First-principles data

According to DFT (PBEsol), the (10-10) surface of NiMn in R-3m (7.7 Å film) (remark: doubtful) has a vacuum work function of 4.72 eV.
According to DFT (PBEsol), a sheet of Sn3H (with Cl for the outermost H) has a vacuum work function of 5.86 eV.
At the DFT (PBE) level, a film with its surfaces parallel to the (0001) planes of TaGe2 (approximately 11 Å thick, with Si on the outermost Ge sites) shows a vacuum work function of 4.47 eV.
At the DFT-LDA level, a neutral Sc vacancy in a sheet of GeBiScTe4 (28-atom cell) (remark: doubtful: the cell, or its vacuum, may be too small for this result) shows a vacuum work function of 5.55 eV.
According to DFT (PBE), a (0 1 0)-oriented surface of ordered PdGe0.5Si0.5 in P2_1/m (6.9 Å thick film) has a vacuum work function of 4.36 eV.
According to DFT (PBEsol), Sb substituting for Se (next to 2 Ta and 1 Zr) in a sheet of HfZrTaSe6 (1 in 18) has a vacuum work function of 4.97 eV.
According to DFT (PBE), a (11-20)-oriented surface of WTaN2 in P3m1 (6.1 Å thick film) has a vacuum work function of 3.86 eV.
According to DFT (PBE), a (0001)-oriented surface of GaCu3 in P6_3/mmc (4.3 Å thick film) has a vacuum work function of 4.53 eV.
According to PW91, a film with its surfaces parallel to the (110) planes of BiIn (approximately 10 Å thick, with N on the outermost Bi sites) (remark: doubtful) has a vacuum work function of 3.74 eV.
At the DFT (PBEsol) level, a (1 0 0)-oriented surface of MoTiSi2 in Pmn2_1 (3.9 Å thick film) shows a vacuum work function of 4.51 eV.
At the DFT-LDA level, a (0 0 1)-oriented surface of RuO2 in P4_2/mnm (4.6 Å thick film) shows a vacuum work function of 4.83 eV. When RuO2 (tetragonal, P42/mnm) is measured, the work function is 5.2 eV.
According to DFT (PBEsol), a (11-20)-oriented surface of TaAlCSi in R3m (4.5 Å thick film) has a vacuum work function of 4.12 eV.
At the DFT-LDA level, a 2D form of VS2 in R-3m (3 ML) shows a vacuum work function of 5.76 eV.
At the DFT (PBEsol) level, a (1 1 0)-oriented surface of ordered CuIn0.5Al1.5 in Fmm2 (8.6 Å thick film) shows a vacuum work function of 4.28 eV.
At the DFT (PBEsol) level, a (1 1 0)-oriented surface of CdO in Fm-3m (11.7 Å thick film) shows a vacuum work function of 4.91 eV.
At the DFT-LDA level, a 2D form of FePSe3 in R-3 (3 ML) (remark: doubtful) shows a vacuum work function of 5.04 eV.
According to DFT (PBE), a (1 0 1)-oriented surface of beta-Sn in I4_1/amd (22.7 Å thick film) has a vacuum work function of 4.05 eV. As measured, Sn (I41/amd) has a work function of 4.42 eV.
According to r2SCAN meta-GGA, a (0001)-oriented surface of 2H-Ag (4.7 Å thick film) (remark: doubtful: the k-mesh, or the interpolation on it, may be too coarse) has a vacuum work function of 4.47 eV. Measurements on Ag (Fm-3m) find a work function of 4.7 eV (mean of literature values).
According to DFT (PBE), a (1 0 0)-oriented surface of NiVHfSi2 in I-4m2 (7.5 Å thick film) has a vacuum work function of 4.33 eV.
At the DFT (PBEsol) level, the (110) surface of half-Heusler ZrNiSn in F-43m (8.6 Å film) shows a vacuum work function of 4.01 eV.
According to RPBE, a (1 1 0)-oriented surface of PtRh in P4/mmm (11.6 Å thick film) has a vacuum work function of 5.18 eV.
According to DFT (PBEsol), a (0 0 1)-oriented surface of NbTa2C3 in I4/mmm (13.5 Å thick film) has a vacuum work function of 3.73 eV.
At the DFT (PBE) level, a (1 0 1)-oriented surface of NiMo in P4/nmm (10.9 Å thick film) shows a vacuum work function of 4.85 eV.
According to PBEsol+D3(BJ), the (001) surface of CaBi2 in Cmcm (11.3 Å film) has a vacuum work function of 3.86 eV.
According to DFT (PBEsol), a (1 1 1)-oriented surface of Cu3Co in Pm-3m (6.1 Å thick film) has a vacuum work function of 4.92 eV.
At the r2SCAN+rVV10 level, a 2D form of TiSeTe in P3m1 (layer number N = 1) (remark: doubtful) shows a vacuum work function of 4.84 eV.
At the DFT (PBEsol) level, a (1 1 0)-oriented surface of ZnPdMg2 in P4/mmm (4.5 Å thick film) shows a vacuum work function of 3.81 eV.
At the DFT-LDA level, the (010) surface of WMo3 in Cmmm (11.1 Å film) shows a vacuum work function of 4.84 eV.
At the DFT-LDA level, the (100) surface of Ag2CuSn in Pmn21 (4.6 Å film) shows a vacuum work function of 4.77 eV.
According to DFT-LDA, a sheet of graphite (C) in P63/mmc (3 layers) has a vacuum work function of 4.52 eV. In experiments on C (graphene, P63/mmc), the work function is 4.5 eV (monolayer, UPS).
At the r2SCAN meta-GGA level, the (001) surface of β-FeB in Pnma (5.9 Å film) (remark: doubtful) shows a vacuum work function of 4.67 eV. In the lab, FeB (Pnma) shows a work function of 3.6 eV.
According to r2SCAN+rVV10, a (1 0 0)-oriented surface of W2VTiN2 in Imm2 (8.4 Å thick film) has a vacuum work function of 3.94 eV.